Simulation summary

## cubic perovskite PbTiO$_3$, pressurized to 12 GPa
DFT (PBEsol) results
remark: doubtful
electron band mass: 0.61 mₑ

## GeSi$_2$O$_6$ [C222], +2.4% biaxial strain in (001), no Poisson relaxation
rigid-ion Morse (force field) results
strain energy per atom: 13.93 meV/atom
mean in-plane stress σ$_∥$ (positive = tensile): 6.008 GPa

## tin germanide SnGe [P6$_3$mc]
r2SCAN meta-GGA results
ΔH$_f$: 0.05 eV atom⁻¹

## rhombohedral MoS$_2$, under biaxial strain of +0.5% in the (0001) plane
DFT (PBE) results
calculated E$_g$ (direct): 1.714 eV

## Ga$_4$P$_3$Sb [Amm2]
DFT (PBE) results
lattice constant a: 4.014 Å
lattice constant b: 8.052 Å
c: 11.39 Å
density ρ: 4.452 g/cm^3
mean nearest-neighbour (NN) spacing: 2.421 Å

## tantalum niobium molybdenum phosphide TaNbMoP$_3$ [Amm2], uniaxial strain ∥ [100]: +2%, transverse dimensions constant
DFT (PBEsol) results
mean density of states in a window of roughly ±0.4 eV centred on E$_F$: 0.363 states/eV per atom
strain energy per atom: 7.784 meV/atom
uniaxial stress (+ tensile, − compressive): 8.365 GPa

## intermetallic LaIn$_3$ [Pm-3m]
r2SCAN+SOC results
mean density of states in a window of roughly ±0.2 eV centred on E$_F$: 0.504 states/eV per atom
G$_H$: 30.79 GPa
Young's modulus E in the Hill approximation: 77.83 GPa
single-crystal elastic constant C11: 93.07 GPa
single-crystal elastic constant C12: 35.90 GPa
single-crystal elastic constant C44: 32.35 GPa

## intermetallic CuIn$_2$ [P-3m1], pressurized to 1 GPa
PBE+D3(BJ) results
atomic volume: 20.2 A^3/atom

## Al$_2$SeS, sheet, under an in-plane biaxial strain of +0.75%
PBE+D3 results
ionization potential: 5.98 eV

## intermetallic TaCuAl$_2$ [I-4m2]
EAM (force field) results
remark: doubtful: it relaxed to a cell whose proportions differ from the given one's by over 8%; without LO-TO splitting
ω$_{max}$(Γ): 300 cm^-1

## Ti$_2$Pt$_2$SiGe [P-4m2], under biaxial strain of -1.6% in the (001) plane
PET-OMat-S (machine-learned potential) results
atomic volume: 17.3 A^3/atom

## CsCl-type NiAl
r2SCAN+rVV10 results
mean density of states in a window of roughly ±0.2 eV centred on E$_F$: 0.402 states/eV per atom
average v$_F$: 7.530 10⁵ m/s
isotropically averaged Drude plasma energy: 7.323 eV
(ρλ)_avg over directions: 7.292 10⁻¹⁶ Ω m²

## niobium sulfide Nb$_5$S$_8$, sheet, under an in-plane biaxial strain of +1.6%
DFT (PBE) results
work function φ: 5.95 eV

## hafnium zirconium titanium oxide HfZr$_2$TiO$_8$ [P2], +2.25% shear deformation between [010] and [001]
B3LYP results
calculated electronic band gap: 4.78 eV

## Pd6Ge2Si [P-6]
DFT (PBEsol) results
remark: without LO-TO splitting
ω$_{max}$(Γ): 328 cm^-1

## zinc blende ZnS, +3.6% shear deformation between [001] and [110]
r2SCAN meta-GGA results
remark: without LO-TO splitting
ω$_{max}$(Γ): 277 cm^-1
measured: unstrained ZnS (F-43m): highest zone-centre phonon 276.9 cm⁻¹ (inelastic neutron scattering at room temperature)